Task: estimate the GGA-PBE result for BaSnRu2O6 (P4/mmm).
Answer: volume per atom 12.8 Å³ per atom

Task: estimate the GGA-PBEsol result for the strontium copper arsenide SrCu₂As₂ (P3̄m1, trigonal).
Answer: volume per atom 20.1 Å³ per atom

Task: estimate the PET-OMAD-S (machine-learned potential) result for Zr4Co7Ge6 (Im-3m).
Answer: volume per atom 13.9 Å³ per atom

Q: What does rSCAN give for AlB2 (P6/mmm) (+1.5% biaxial strain in the (10-10) plane)?
A: The volume per atom is 8.6 Å³ per atom.

Task: estimate the GGA-PBEsol result for the potassium sodium iron fluoride KNaFeF₄ (I4mm, tetragonal) (uniaxial strain ε = +2% along [001]).
Answer: volume per atom 14.9 Å³ per atom

Task: estimate the r²SCAN result for alpha-quartz SiO2 (P3221).
Answer: volume per atom 12.7 Å³ per atom
In the lab, SiO2 (P3221) shows a volume of 12.56 Å³/atom (diffraction).

Task: estimate the PET-OMat-S (machine-learned potential) result for Al4P2AsSb (Pmm2) (-2% biaxial strain in the (010) plane).
Answer: volume per atom 23.0 Å³ per atom

Q: What does GGA-PBE give for tetragonal barium titanium oxide?
A: The volume per atom is 13.3 Å³ per atom.
When BaTiO3 (P4mm) is measured, the volume is 12.85 Å³/atom (diffraction).

Q: What does PET-OMat-S (machine-learned potential) give for the magnesium cobalt oxide MgCo₃O₄ (P2/m, monoclinic) (uniaxial strain ε = -2.4% along [010]) (remark: doubtful)?
A: The volume per atom is 9.7 Å³ per atom.

Task: estimate the LDA result for InCuGa2O4 (P-6m2).
Answer: volume per atom 11.4 Å³ per atom

Task: estimate the Tersoff (force field) result for SiC2 (P-3m1).
Answer: volume per atom 9.4 Å³ per atom

Q: What does GGA-PBEsol give for SbGa₂BN₄ (Cm, monoclinic) (pressure: 5 GPa)?
A: The volume per atom is 10.6 Å³ per atom.

Q: What does SevenNet-0 (machine-learned potential) give for ordered Sn₀.₂₅Ge₀.₇₅O₂ (C2/m, monoclinic) (biaxial ε∥ = +1%, (001) plane)?
A: The volume per atom is 10.5 Å³ per atom.

Q: What does AM05 give for Ge₃C (P3̄m1, trigonal)?
A: The volume per atom is 17.4 Å³ per atom.

Task: estimate the LDA result for zinc metavanadate (C2, monoclinic) (pressure: 20 GPa).
Answer: volume per atom 9.2 Å³ per atom
Experiment gives ZnV2O6 (C2) at ambient pressure a volume of 11.07 Å³/atom (diffraction).

Q: What does MACE-MPA-0+D3(BJ) (machine-learned potential) give for BiBa₆Na₂AsO₁₂ (R3̄, rhombohedral)?
A: The volume per atom is 16.7 Å³ per atom.

Task: estimate the GGA-PBEsol result for NaKGeF₆ (F4̄3m, cubic).
Answer: volume per atom 15.1 Å³ per atom

Task: estimate the GGA-PBEsol result for ordered Ta₀.₄Nb₀.₆As (C2/m, monoclinic) (pressure: 9 GPa).
Answer: volume per atom 17.1 Å³ per atom

Q: What does GGA-PBEsol give for strontium zinc oxide (Pnma, orthorhombic)?
A: The volume per atom is 13.6 Å³ per atom.
In experiments on SrZnO2 (Pnma), the volume is 13.90 Å³/atom (diffraction).

Q: What does PBE+D3(BJ) give for SnHfS₂Se₂ (Pm, monoclinic) (pressure: 4 GPa)?
A: The volume per atom is 21.7 Å³ per atom.

Q: What does GGA-PBE give for HfZrCN (R3m, rhombohedral)?
A: The volume per atom is 12.4 Å³ per atom.

Task: estimate the r²SCAN result for manganese(II) selenide (P6₃/mmc, hexagonal).
Answer: volume per atom 19.7 Å³ per atom
In the lab, MnSe (P63mc) shows a volume of 24.70 Å³/atom (diffraction).

Task: estimate the MACE-MPA-0 (machine-learned potential) result for rock-salt lead(II) selenide.
Answer: volume per atom 30.2 Å³ per atom
When PbSe (Fm-3m) is measured, the volume is 28.71 Å³/atom (diffraction).

Task: estimate the r2SCAN+D3(BJ) result for ruthenium(VIII) oxide (P4̄3n, cubic) (pressure: 1 GPa).
Answer: volume per atom 13.8 Å³ per atom